Calculated properties

Formula & Space group & System & Theory & Remark & Magnetic moment per atom [μB/atom] & experiment \\
\hline
MnFeCl4 & C2/m & sheet, 2 layers & DFT-LDA & - & 1.50 & - \\
Fe3Ni2 & Fmmm & (010) surface, 7.5 Å film & DFT (PBEsol) & - & 1.82 & - \\
Co & - & (110) film, about 9 Å thick, with Fe for the outermost Co & DFT (PBEsol) & - & 1.99 & - \\
Li$_2$CrO$_3$ (001) & C2/c & 9.3 Å thick & PBE+U & - & 0.33 & - \\
VNbSe$_4$ (100) & Cmmm & 8.7 Å thick & DFT-LDA & doubtful & 0.21 & - \\
Y$_6$FeCu$_3$ & P$\bar{6}$ & - & DFT (PBE) & - & 0.05 & - \\
Fe$_3$Au$_5$ & P2/m & - & LDA (VWN) & - & 1.05 & - \\
Fe5Co & Cmmm & - & DFT (PBE) & - & 2.24 & - \\
CoAgAl2 & - & (110) film, about 8 Å thick (on the ordered crystal's own axes), with Ru for the outermost Al & DFT (PBEsol) & - & 0.54 & - \\
half-Heusler GdPtBi & - & - & DFT (PBEsol) & - & 2.34 & saturation moment per atom 2.167 μB (single crystal, in a saturating field, 1.4 K, high-field magnetisation) \\
α′-CoFe (110) & - & 9.9 Å thick & DFT (PBE) & - & 2.23 & - \\
RbGdS2 & R-3m & (11-20) surface, 6.1 Å film & DFT (PBEsol) & - & 1.75 & - \\
VC & P-6m2 & (11-20) surface, 7.0 Å film & r2SCAN meta-GGA & doubtful & 0.00 & - \\
Ni & Im$\bar{3}$m & - & DFT (PBEsol) & - & 0.54 & Ni (bcc, Im-3m): saturation moment per atom 0.52 μB (film under 3.5 nm thick on GaAs(001)) \\
CrGe$_2$S$_3$ & Immm & - & SCAN & - & 0.67 & - \\
CeLaAl2Si2 & Imm2 & - & DFT (PBEsol) & - & 0.16 & - \\
CoNiCu$_2$ & Pmm2 & - & DFT-LDA & - & 0.47 & - \\
Fe2PtPd & Pmmm & (110) surface, 4.3 Å film & revPBE & - & 1.73 & - \\
MgFeF$_4$ (100) & Cmmm & 10.0 Å thick & r2SCAN meta-GGA & - & 0.67 & - \\
NiClBr & R3m & ultrathin sheet, 2-layer slab & LDA+U & - & 0.67 & - \\
O3-type NaCrS$_2$ (11$\bar{2}$0) & - & 7.1 Å thick & r²SCAN+rVV10 & - & 0.75 & - \\
alpha-Sr$_2$VO$_4$ & I4/mmm & - & r²SCAN+rVV10 & - & 0.14 & - \\
Mo$_2$Co$_2$Ni & I4/mmm & - & r2SCAN meta-GGA & - & 0.68 & - \\
Heusler MnNi2Ge & Fm-3m & (110) surface, 4.0 Å film & DFT-LDA & - & 1.19 & - \\